DFT results

According to rev-vdW-DF2, GeSi2O6 [C2] has a CBM effective mass of 0.51 m0.
At the DFT (PBE) level, cubic perovskite SrTiO3 (biaxial ε_∥ = -1.6%, (001) plane) shows a lowest optical phonon frequency at Γ (imaginary shown as negative) of -179.6 cm-1 and an ε_∞ (isotropic average) of 6.308. Experimentally, unstrained SrTiO3 (cubic perovskite, Pm-3m) has an electronic permittivity of 5.1 (single crystal, ellipsometry).
At the DFT (PBE) level, Mg2ZnO3 [P-3m1] (uniaxially strained by +3% along [0001]) shows a CBM effective mass of 0.29 m0.
At the DFT (PBE) level, ordered Ga0.5Al1.5O3 [R3] (applied [1-100]–[11-20] shear of +6.75%) shows an E(ε) − E(0) of 17.32 meV/atom and a shear stress of 9.025 GPa.
According to DFT (PBEsol), a nanosheet of TaO2 has a mean NN distance of 2.070 Å, a thickness t measured between outermost atomic centres of 2.352 Å, an a-axis length of 2.951 Å and a mean Ta-site bond distance (CN = 6) of 2.070 Å.
According to DFT (PBE), ordered Sc0.375In0.25Al0.375N [Cm] (remark: doubtful) has a CBM effective mass of 1.49 m0.
According to PET-MAD-S 1.6 (machine-learned potential), ZnSiN2 [P21/c] has a formation energy from the elements of -0.91 eV per atom.
At the revTPSS level, Ba2ZrTiO6 [P4/mmm] shows a calculated bandgap of 1.91 eV. Experimentally, Ba2ZrTiO6 (alloy, Pm-3m) has a band gap of 3.3 eV (diffuse reflectance).
According to LDA (VWN), K3Cl2Br [P-3m1] (+2% biaxial strain in the (0001) plane, other dimensions held) has a direction-averaged hole mass m_h (harmonic mean) of 1.398 m0.
At the PET-MAD-S 1.6 (machine-learned potential) level, Li2Pd [P6/mmm] shows a V/N of 13.6 Å^3/atom. Measurements on it find a volume of 14.02 Å³/atom (diffraction).
According to HSE06@PBE, ordered Hg0.25Zn0.75Te [Cm] has a calculated bandgap of 1.49 eV.
According to DFT (PBEsol), ordered Sc0.5In0.5N [Cm] has a direction-averaged hole mass m_h (harmonic mean) of 0.681 m0.
At the DFT (PBEsol) level, ZnSc2O4 spinel shows a formation energy from the elements of -2.98 eV per atom.
According to WC, YFe3GaBi [P-6m2] (remark: not the ground state) has a density of electronic states g(E) within roughly 0.2 eV on either side of the Fermi level of 0.905 states/eV per atom, an electron spin polarization in an energy window around E_F of -13.63 % and a maximum site-projected spin moment of 1.917 Bohr magnetons.
According to PBE+D3, SiO2 [P6322] (+1.5% biaxial strain in the (11-20) plane, other dimensions held) has a calculated E_g^dir of 5.408 eV. In the lab, unstrained SiO2 (P42/mnm) shows an optical gap of 8.75 eV (single crystal, 290 K, optical absorption threshold).
At the rev-vdW-DF2 level, Pb3Si2C3 [P3m1] shows a crystallographic density D_x of 8.314 g cm⁻³, a mean NN distance of 2.054 Å, an a-axis length of 3.265 Å, a c-axis lattice parameter of 15.45 Å and an average Pb-site bond length (first coordination sphere) of 2.462 Å.
According to DFT (PBEsol), CaZn2P2 [P-3m1] (biaxial ε_∥ = +1.5%, (10-10) plane) has a c-axis lattice parameter of 6.836 Å, a crystallographic density D_x of 4.079 g cm⁻³, a mean NN distance of 2.507 Å, a d_min(P–first shell) of 2.406 Å, a longest P–X distance (X = first-shell neighbor) of 2.521 Å and a strain along the (10-10) plane normal of -0.735 %. When unstrained CaZn2P2 (trigonal P-3m1 Zintl phase) is measured, a = 4.038, c = 6.836 Å (powder X-ray diffraction refinement).
At the DFT (PBE) level, CsCl-type VRu shows a density of electronic states g(E) within roughly 0.2 eV on either side of the Fermi level of 1.531 states/eV per atom, an avg. Fermi velocity v_F of 3.082 10⁵ m/s, a Drude ħω_p (rms average over x, y and z) of 6.065 eV and a direction-averaged resistivity scaling figure of merit (ρ_0λ) of 5.012 10⁻¹⁶ Ω m².
At the WC level, Ba2Pd7Hg3O14 [C2/m] (uniaxially strained by +2.4% along [001]) shows a density of electronic states g(E) within roughly 0.4 eV on either side of the Fermi level of 0.196 states/eV per atom.
According to WC, BaMnSb2 [I4/mmm] (external pressure of 2 GPa) has a magnetic moment per atom of 0.00 μB per atom.
According to PBE+D3(BJ), t-Te (biaxial ε_∥ = -0.75%, (0001) plane) has a V/N of 31.8 Å^3/atom. In experiments on unstrained Te (P3121), the volume is 34.00 Å³/atom (diffraction).
According to DFT (PBEsol), ordered Sn0.5Si0.5O2 [Cmmm] (biaxial ε_∥ = +0.8%, (001) plane) has a V/N of 10.1 Å^3/atom.
At the DFT (PBEsol) level, ordered HfTa0.5Nb0.5N2 [P-6m2] (P-6m2 ordered phase, 20% dissimilar pairs) shows a V/N of 10.9 Å^3/atom.
At the DFT (PBEsol) level, Sn2SSe [Pmm2] (-0.5% uniaxial strain along [010]) shows a longest S–X distance (X = first-shell neighbor) of 3.089 Å and an average strain perpendicular to the loading direction of 0.039 %.